First-principles data

At the r2SCAN+rVV10 level, NH4GeH2Cl (space group No. 2) shows a volume of 11.2 Å³ per atom.

At the DFT-PBEsol level, Hg2K (space group No. 194) shows an energy of formation of -0.24 eV per atom. Experiment gives Hg2K (Imma) a formation enthalpy of -20 kcal/mol (298 K).

At the r2SCAN+rVV10 level, LiBaSb (space group P63/mmc) shows a volume of 31.6 Å³ per atom. Experiment gives it a volume of 31.22 Å³/atom (293 K, diffraction).

At the PBEsol, for the best-conducting or the mean polarisation level, Th2SbTe5 (space group No. 38) (wavelength: 800, thickness: 10) (remark: above a zero of ε1 at 1.88 eV that is too damped to count) shows an energy of the lowest plasmon for the best-conducting or the mean polarisation of 15.94 eV.

According to r2SCAN+rVV10, SbAs (space group No. 225) has a net moment of 0.00 μB per atom.

At the DFT-r2SCAN level, IrSbS (space group No. 31) shows an electronic permittivity by r2SCAN of 14.04.

According to r2SCAN+rVV10, Hf3Na4Se14 (space group No. 15) has a volume of 26.6 Å³ per atom.

According to DFT-r2SCAN, InKCl3F (space group No. 174) has a density of 2.53 g/cm³ and a cohesive energy of 3.32 eV/atom.